Simulation summary

With DFT-r2SCAN, we obtain for rock-salt ThN in Fm-3m a volume of 17 A^3/atom. Experiment gives it a volume of 17.07 Å³/atom (diffraction).
Calculations on YAlO3 in P21/m with DFT-HSE06 yield a calculated minimum direct band gap of 6.203 eV.
With DFT-r2SCAN, we obtain for orthorhombic LaYMo2N6 in Amm2, #38 (biaxial ε∥ = -1.5%, (010) plane) a first-shell Y bond distance (max.) of 2.477 Å and a relative change in the (010) interplanar spacing of 1.220 %.
With DD-r2SCANH, we obtain for rhombohedral ordered Cd0.2Zn0.8O in R3m, #160 ((0001) in-plane biaxial strain of +3%, no out-of-plane cell relaxation) a calculated minimum direct band gap of 2.208 eV.
With M08-SO, we obtain for hexagonal HfSiO4 in P6_3mc, #186 (keeping the TiSiO4 lattice) a calculated E_gap of 9.1 eV. In experiments on unstrained HfSiO4 (amorphous), the band gap is 6.0 eV.
With DFT-r2SCAN, we obtain for HP-clinoenstatite MgSiO3 (at p = 4 GPa) a minimum optical phonon frequency ω_min at the Γ point (imaginary modes negative) of 172.2 cm^-1.
Calculations on hexagonal LiCu6In in P-6m2, #187 with DFT-HSE06 yield an E_f of 0.0 eV per atom.
With DFT-r2SCAN, we obtain for tetragonal HfMo2CN2 in I4mm, #107 a crystallographic density Dx of 10.30 g/cc, an average nearest-neighbour interatomic distance of 2.118 Å, an a of 3.078 Å, a lattice parameter c of 13.97 Å and an average of the 6 shortest interatomic distances from the Mo site of 2.268 Å.